How well do first-principles methods describe Na3Fe2S4 (Pnma)?

Volume. Calculations give 20.72 Å³/atom with DFT-r2SCAN. Experiment gives 21.00 Å³/atom (diffraction).

Density. Calculations give 2.75 g/cm³ with DFT-r2SCAN. Measurements give 2.71 g/cm³ (X-ray density, X-ray diffraction).